First-principles data

## Mo2S2SeTe (C2/m, monoclinic), nanosheet, 1 monolayer
HSE06+D3 results
calculated Eg^dir: 2.026 eV

## Cu2SnS3 (Cmc21)
HSE06 results
calculated Eg^dir: 0.767 eV

## Cs3Rb2I5 (C2/m, monoclinic), (100)-oriented surface, 22.9 Å thick
HISS results
calculated Eg^dir: 4.163 eV

## SiGe (C2, monoclinic), (100)-oriented surface, 3.5 Å film with H-terminated surfaces
HSE06 results
calculated Eg^dir: 4.595 eV

## Sr4SbBr5 (C2/m, monoclinic), (010)-oriented surface, 6.9 Å thick
HISS results
calculated Eg^dir: 0.988 eV

## Na2Tl3Br5, (100)-oriented slab, about 13 Å thick, orientation given in the ordered crystal's axes, with cesium in place of the outermost thallium
HSE12+SOC results
calculated Eg^dir: 4.044 eV

## Cs2Zn2STe2 (C2/m), (110) surface, 12.4 Å film
HSE06 results
calculated Eg^dir: 2.958 eV

## BaAsF (C2/m, monoclinic), (010)-oriented surface, 6.7 Å thick
vdW-DF3-opt1 results
calculated Eg^dir: 0.473 eV

## MgCN2 (I-42d)
HSE06 results
calculated Eg^dir: 5.678 eV

## Mg2HgZn2Se5 (R3m, rhombohedral), (11-20)-oriented surface, 6.2 Å thick
HSE03 results
calculated Eg^dir: 2.437 eV

## YSc2N3 (P21/m, monoclinic), (100)-oriented surface, 11.3 Å thick
r2SCAN results
calculated Eg^dir: 0.572 eV

## CdSe (P42/mnm), (100) surface, 11.1 Å film
HISS results
calculated Eg^dir: 2.407 eV
measured: bulk CdSe (P63mc): band gap 1.8 eV (0 K)

## PbHg4Se5 (Imm2, orthorhombic)
HSE06 results
calculated Eg^dir: 1.252 eV

## YBiO3 (R-3, rhombohedral), (0001)-oriented surface, 19.7 Å thick
HSE06 results
calculated Eg^dir: 3.735 eV
measured: YBiO3 (defective fluorite-type cubic, Fm-3m): smallest direct gap 3.6 eV (film, spectroscopic ellipsometry and optical transmission)

## Li2SrAsH (Cmcm, orthorhombic), (100)-oriented surface, 6.3 Å thick
HSE06 results
calculated Eg^dir: 2.002 eV

## Al2BP2As (P3m1, trigonal)
LDA results
calculated Eg^dir: 1.218 eV

## GaAlBi2 (R3m), (11-20) surface, 11.2 Å film
HISS results
calculated Eg^dir: 0.655 eV

## CsCuS (Cmcm, orthorhombic), (100)-oriented surface, 7.9 Å thick
HSE06 results
calculated Eg^dir: 1.290 eV

## Si5CGe4 (Cm, monoclinic), (010)-oriented surface, 7.5 Å thick
HSE06 results
remark: doubtful
calculated Eg^dir: 0.518 eV

## Pb3S2Se (P21/m, monoclinic)
HSE06 results
calculated Eg^dir: 0.822 eV

## RbCuO2 (Cmcm, orthorhombic), (100)-oriented surface, 7.3 Å thick
HSE06 results
calculated Eg^dir: 2.722 eV

## WMoS2Se2 (C2/m, monoclinic), nanosheet, 1 monolayer
HSE06+D3 results
calculated Eg^dir: 2.206 eV
measured: WMoS2Se2 (alloy, P63/mmc): optical gap 1.74 eV (nanostructure, UV-Vis absorbance)

## GaBNP (C2/m, monoclinic), nanosheet, layer count 2
LDA results
calculated Eg^dir: 2.102 eV

## CaMgSi2P4 (I-4, tetragonal), (100)-oriented surface, 15.8 Å thick
optB88-vdW results
calculated Eg^dir: 0.832 eV

## PbSn2Se2Te (P3m1, trigonal), (11-20)-oriented surface, 4.3 Å thick
HSE06 results
calculated Eg^dir: 1.886 eV

## Sr5CaO6 (C2/m, monoclinic), (010)-oriented surface, 16.1 Å thick
vdW-DF3-opt2 results
calculated Eg^dir: 1.542 eV

## Ca2BiF (P21/c, monoclinic), (001)-oriented surface, 3.4 Å thick
r2SCAN results
calculated Eg^dir: 1.373 eV

## ZrSeHI (R3m, rhombohedral), nanosheet, layer count 2
HSE06+D3(BJ) results
calculated Eg^dir: 1.042 eV

## In4GaN5 (Imm2, orthorhombic)
HSE06 results
calculated Eg^dir: 0.806 eV
measured: Ga0.2In0.8N (alloy, P63mc): band gap 0.98 eV (film, 10 K, photoluminescence)

## β-SrCN2 (R-3m), (11-20) surface, 5.9 Å film
r2SCAN+rVV10 results
calculated Eg^dir: 2.809 eV

## Hg2Zn3Se5 (Imm2, orthorhombic), (100)-oriented surface, 6.2 Å thick
HISS results
calculated Eg^dir: 2.504 eV

## Pb2Sn2SeTe3 (C2/m, monoclinic)
WC results
calculated Eg^dir: 0.183 eV